Calculated properties

1. stishovite (SiO2) (P42/mnm), Na substituting for Si, 6.25% Na: DFT-HSE06 calculated maximum bandgap in the neighbourhood of the Fermi energy 6.259 eV, total magnetic moment per cell 2.999 μB, highest spin magnetic moment among all atomic sites 0.332 μB [expt.: undoped SiO2 (P42/mnm): optical gap = 8.75 eV (single crystal, 290 K, optical absorption threshold)]